Computed values

Calculations on ScRuCd₂ (Fm3̄m, #225) with SevenNet-0 (machine-learned potential) (remark: without LO-TO splitting) yield a highest Γ-point phonon frequency of 175 cm^-1.

Calculations on ordered Hg₀.₅Zn₀.₅S₀.₅Te₀.₅ (R3m, #160) with SevenNet-0 (machine-learned potential) yield an elastic stiffness constant C44 of 8.29 GPa.

Calculations on ordered CdS₀.₇₅Se₀.₂₅ (P3m1, #156) with RPBE yield a minimum optical phonon frequency ω_min at the Γ point (imaginary modes negative) of 31.62 cm^-1.

Calculations on BAlNSb (Pmc2₁, #26) with r2SCAN+D3(BJ) (remark: doubtful: it includes the strain energy of another functional's geometry) yield a heat of formation of -0.22 eV atom⁻¹.

Calculations on Sc₂CS (P3m1, #156) with DFT (PBE) yield a heat of formation of -0.93 eV atom⁻¹.

Calculations on Ti2AlGaO6 (R3) (-1.5% biaxial strain in the (0001) plane) with DFT (PBEsol) yield a total magnetic moment per atom of 0.20 μB per atom.

Calculations on Zn2SnSiO6 (R3) (+3% biaxial strain in the (0001) plane) with HSE06@PBE yield a calculated electronic band gap of 3.36 eV.

Calculations on InSbSe₃ (R3m, #160) (+1.5% biaxial strain in the (0001) plane, other dimensions held) with r2SCAN+D3(BJ) yield a minimum optical phonon frequency ω_min at the Γ point (imaginary modes negative) of 41.35 cm^-1.

Calculations on GaVCSn (P3m1, #156) with revPBE yield a total magnetic moment per atom of 0.10 μB per atom.

Calculations on Mn₆PbGe (P4/mmm, #123) with PET-OMat-S (machine-learned potential) (remark: not the ground state) yield a V/N of 13.2 Å³/atom.

Calculations on Cu3Au-type PtNi₃ with EAM (force field) yield a V/N of 11.4 Å³/atom.

With rSCAN, we obtain for 4H-Ag (P63/mmc) (+4.5% shear strain between [0001] and [11-20]) an average Fermi velocity of 13.83 10⁵ m/s.

With MACE-MPA-0 (machine-learned potential), we obtain for ordered CdS₀.₅Se₀.₅ (R3̄m, #166) a minimum optical phonon frequency ω_min at the Γ point (imaginary modes negative) of 37.41 cm^-1.

Calculations on YCuCoP₂ (I4̄m2, #119) with DFT-LDA yield a V/N of 13.6 Å³/atom.

With DFT (PBE), we obtain for In4Al2P3As3 (P3m1) (remark: without LO-TO splitting) a highest Γ-point phonon frequency of 414 cm^-1.

With DFT (PBE), we obtain for L10 PtFe a total magnetic moment per atom of 1.64 μB per atom. Measurements on PtFe (P4/mmm) find a net moment of 1.7 μB/atom.

With r2SCAN meta-GGA, we obtain for SnSe₂O₆ (Pa3̄, #205) a V/N of 15.5 Å³/atom.

With DFT (PBEsol), we obtain for kesterite-type Cu₂ZnSnS₄ (+1.5% uniaxial strain along [001]) an avg. transverse strain εT of -0.584 %.

Calculations on GaN (P6̄m2, #187) with HSE06 hybrid DFT yield a calculated electronic band gap of 2.43 eV. Experiment gives GaN (P63mc) a band gap of 3.39 eV (bulk).

Calculations on BiInO₂S (I4mm, #107) with DFT-LDA yield a heat of formation of -1.21 eV atom⁻¹.

Calculations on SrGa₂Se₄ (Cccm, #66) with DFT (PBEsol) yield a calculated electronic band gap of 1.71 eV.

With DFT-LDA, we obtain for ZrNiGe2Si2 (F222) an electronic density of states near the Fermi level (within about 0.2 eV) of 0.556 states/eV per atom.

With PBE0@PBE, we obtain for ordered Ga₀.₅Al₀.₅N (P3m1, #156) (-0.8% biaxial strain in the (11-20) plane) a calculated lowest direct bandgap of 4.629 eV.

Calculations on MnFePtNi₉ (P4mm, #99) (-2% biaxial strain in the (110) plane) with DFT (PBE) yield a calculated electronic band gap of 0.00 eV.

Calculations on HfVO₄ (P2₁/c, #14) with r2SCAN meta-GGA yield a calculated electronic band gap of 0.00 eV.

Calculations on La₂NiZnSb₄ (P4̄m2, #115) (at 4 GPa) with DFT (PBEsol) yield a unit-cell edge length a of 4.264 Å, a lattice constant c of 10.07 Å, a density ρ of 8.057 g/cm3, a mean nearest-neighbor separation of 2.862 Å, a shortest Sb–X distance (X in the first shell) of 2.631 Å and a longest Sb bond length in the first coordination shell of 3.300 Å.

With LAK, we obtain for ZnAl₂CSi (P3m1, #156) (at 3 GPa) a V/N of 16.2 Å³/atom.

With DFT (PBEsol), we obtain for YAlN₂ (P3m1, #156) a V/N of 14.0 Å³/atom.

Calculations on high-pressure hexagonal Li₂CO₃ with r2SCAN meta-GGA yield a heat of formation of -2.03 eV atom⁻¹. Experiment gives Li2CO3 (C2/c) a formation enthalpy of -1215.9 kJ/mol (298 K).

With DFT (PBEsol), we obtain for H₂MnFeO₄ (Pmc2₁, #26) (-1.5% uniaxial strain along [010]) a V/N of 7.9 Å³/atom.

With DFT (PBEsol), we obtain for CuAu-ordered Ga₀.₅In₀.₅P (+0.8% biaxial strain in the (001) plane) a relative change in the (001) interplanar spacing of -0.802 %.

Calculations on CdCl₂ (P3̄m1, #164) with DFT-LDA yield a V/N of 22.2 Å³/atom. Experiment gives CdCl2 (R-3m) a volume of 24.94 Å³/atom (diffraction).